crystal	symmetry	system	functional	remark	result	measured
AlAsSeZn	R3m	-	r²SCAN	signs depend on the cell's orientation	piezoelectric stress coefficient e15 0.05 C m⁻²; piezoelectric stress coefficient e22 0.05 C m⁻²; piezoelectric stress coefficient e31 0.09 C m⁻²; piezoelectric stress coefficient e33 0.07 C m⁻²	-
BiNSr4Te	I4mm	temperature: 300 K	r2SCAN+rVV10	-	κ_lat (a axis) 2.3 W/(m K); κ_lat (b axis) 2.3 W/(m K); κph ∥ c 1.2 W/(m K)	-
tilasite (AsCaFMgO4)	-	conduction electrons	HSE06 + spin-orbit coupling	-	S (600 K, doping 1e+18 cm⁻³) -488 uV/K; S (600 K, doping 1e+19 cm⁻³) -292 uV/K; S (600 K, doping 1e+20 cm⁻³) -120 uV/K	-
Gd2Ge2O7	P41212	-	r2SCAN and HSE06	signs depend on the cell's orientation	piezoelectric stress coefficient e14 -0.07 C m⁻²	-
AuK5P2	P63/mmc	conduction electrons	HSE06 + spin-orbit coupling	-	S (600 K, doping 1e+18 cm⁻³) -439 uV/K; S (600 K, doping 1e+19 cm⁻³) -247 uV/K; S (600 K, doping 1e+20 cm⁻³) -96 uV/K	-
CaMgSi2O6	C2/c	-	r²SCAN	-	E_f -3.11 eV per atom	formation enthalpy = -3202 kJ/mol (powder, 298.15 K, mean of solution-calorimetry and phase-equilibrium determinations)
In7S10	R32	-	r2SCAN+rVV10 and r2SCAN	signs depend on the cell's orientation	piezoelectric stress coefficient e11 0.22 C m⁻²; piezoelectric stress coefficient e14 -0.04 C m⁻²	-
3R-WS2	R3m	electrons	HSE06 + spin-orbit coupling	-	S (900 K, doping 1e+18 cm⁻³) -721 uV/K; S (900 K, doping 1e+19 cm⁻³) -523 uV/K; S (900 K, doping 1e+20 cm⁻³) -330 uV/K; S (900 K, doping 1e+21 cm⁻³) -157 uV/K	-
F4MnZn	P21/c	-	HSE	-	ε∞ 2.29; optical refractive index 1.51; birefringence 0.031; optical reflectivity at photon energies below Eg 0.042; electronic polarisability 5.32 Å³ per formula unit	-
H6Li2O6Pt	P-3	p-type conduction	HSE06 + spin-orbit coupling	The holes are so heavy that they may hop rather than move in bands, which the calculation assumes	S (300 K, doping 1e+18 cm⁻³) 815 uV/K; S (300 K, doping 1e+19 cm⁻³) 616 uV/K; S (300 K, doping 1e+20 cm⁻³) 418 uV/K; S (300 K, doping 1e+21 cm⁻³) 218 uV/K	-
PS2SeZn	C2/m	temperature: 300 K	r2SCAN+rVV10	-	third-order anharmonic force in classically sampled thermal configurations as a percent of the harmonic force 16; percent of heat-carrying phonon scattering due to four-phonon processes 14; percentage contribution of tunneling to thermal conductivity 14	-
AsCuGeTe	R3m	-	PBEsol + spin-orbit coupling	-	plasma frequency along the a axis 2.8 eV; ħω_p,c 2.5 eV	-